- L12 Ag3Au: DFT (PBEsol) mean Fermi velocity 11.13 10⁵ m/s
- hexagonal-diamond Ge, [11-20] axis strained uniaxially by +0.8%: DFT (PBEsol) volume 23.1 Å³ per atom; vs lab value: unstrained Ge (Fd-3m): volume = 22.64 Å³/atom (298 K, diffraction)
- ordered CdS0.5Te0.5 in R-3m: DFT (r2SCAN) density of states within about 0.2 eV of the Fermi level 0.210 states/eV per atom, mean Fermi velocity 4.561 10⁵ m/s
- Cd5HgTe6 in C2/m, at 3 GPa: DFT (PBE) volume 27.7 Å³ per atom
- MnVZr in Imma: SevenNet-0 (machine-learned potential) volume 15.5 Å³ per atom
- Ga2CuInO4 in P-6m2: DFT (r2SCAN) (remark: doubtful: so small a gap may close between the k-points) calculated band gap 0.08 eV
- AlGaInP3 in P3m1, -3% biaxial (0001) strain at constant perpendicular cell length: HSE06@PBE calculated smallest direct gap 2.062 eV
- BiMnSbSe4, nanosheet: DFT (PBE) largest spin moment on one atom 4.264 μB
- diamond cubic Sn: DFT (r2SCAN) volume 35.4 Å³ per atom; vs lab value: volume = 34.19 Å³/atom (diffraction)
- Ni2Pt3Fe in Pmmm, +1.5% biaxial (001) strain at constant perpendicular cell length: DFT (PBE) magnetic moment 0.92 μB per atom
- CuGaSe2 in I41/amd: DFT (LDA) density 6.985 g/cm³, mean distance to the nearest neighbour 2.572 Å, lattice constant a 5.162 Å, lattice constant c 10.39 Å, shortest distance from Cu to another atom 2.569 Å; vs lab value: CuGaSe2 (chalcopyrite, I-42d): density = 5.57 g/cm³ (298 K)
- alpha-LaB3O6, +1.2% biaxial strain parallel to (001): DFT (PBEsol) longest distance from O to its first shell of neighbours 1.491 Å, strain normal to the (001) plane -1.181 %
- PtCoFe6 in P4/mmm, +1% biaxial strain parallel to (001): DFT (PBEsol) strain normal to the (001) plane -1.336 %
- MgPbS2 in I4/mcm: DFT (r2SCAN) hole mass (harmonic mean over directions) 0.329 m_e
- ordered AlTe0.5Se0.25S0.25 in P3m1, P = 2 GPa: HSE06@PBE calculated band gap 1.31 eV
- Zn2MgSSe2 in P-3m1: PET-OMat-S (machine-learned potential) volume 19.0 Å³ per atom
- Ta3Si3C5 in Cm, +3% biaxial (001) strain at constant perpendicular cell length: PW91 calculated band gap 0.00 eV
- PbCu4P10 in R3m: DFT (PBEsol) volume 18.2 Å³ per atom
- RbC8 in P6/mmm, +1% biaxial strain in the (0001) plane: PBE+D3 (remark: doubtful) energy relative to the unstrained cell 5.280 meV/atom
- γ-TiH in P42/mmc, -2.4% biaxial strain in the (001) plane: DFT (PBEsol) (remark: without LO-TO splitting) highest zone-center phonon 1510 cm⁻¹
- AlCuGeSe4 in I-4: DFT (PBEsol) calculated smallest direct gap 0.970 eV
- rock-salt MnS in Fm-3m, on the lattice of CdS: DFT (PBEsol) density of states within about 0.2 eV of the Fermi level 0.306 states/eV per atom, mean Fermi velocity 3.535 10⁵ m/s, spin polarisation near the Fermi level 24.00 %, largest spin moment on one atom 4.396 μB; vs lab value: unstrained MnS (α, Fm-3m): ordered moment = 5 μB (for Mn, 4.2 K)
- ScTaC2 in R-3m: SevenNet-0 (machine-learned potential) shear modulus (Hill average) 122.1 GPa, Young's modulus (Hill average) 313.5 GPa, elastic constant C11 394.5 GPa, elastic constant C12 154.3 GPa, elastic constant C13 178.6 GPa, elastic constant C33 368.2 GPa
- Al3SbAs2 in P3m1, -4.5% biaxial (0001) strain at constant perpendicular cell length: DFT (PBE) energy relative to the unstrained cell 53.37 meV/atom, mean in-plane stress, positive in tension -8.086 GPa
- Pt4S3Se5 in P3m1, P3m1 order with 12% unlike pairs: optB88-vdW (remark: doubtful: it includes the strain energy of another functional's geometry) energy relative to the P3m1 order with 25% unlike pairs 0.926 meV/atom
- NbN in Fm-3m: PW91 density of states within about 0.2 eV of the Fermi level 0.499 states/eV per atom, mean Fermi velocity 8.168 10⁵ m/s
- rock-salt TlBr in Fm-3m: DFT (PBE) volume 38.6 Å³ per atom; vs lab value: TlBr (Pm-3m): volume = 31.52 Å³/atom (diffraction)
- Ni3Zn in Pm-3m: r2SCAN+rVV10 magnetic moment 0.36 μB per atom
- ordered W0.5Mo0.5O3 in P4cc, -0.75% biaxial strain parallel to (001): PET-OMat-S (machine-learned potential) volume 13.9 Å³ per atom
- trigonal Cs3Sb2Br9, +2% axial strain along [1-100] at fixed cross-section: WC calculated band gap 1.99 eV; vs lab value: unstrained Cs3Sb2Br9 (trigonal, P-3m1): band gap = 2.36 eV
- ordered W0.5Mo0.5S1.75Se0.25 in P3m1, +2% biaxial strain parallel to (0001): DFT (LDA) (remark: doubtful: the gap is so narrow that the bands may be inverted) electron effective mass 0.61 electron masses
- Ca2SbTaO6 in P4/mmm: SCAN density of states within about 0.2 eV of the Fermi level 0.158 states/eV per atom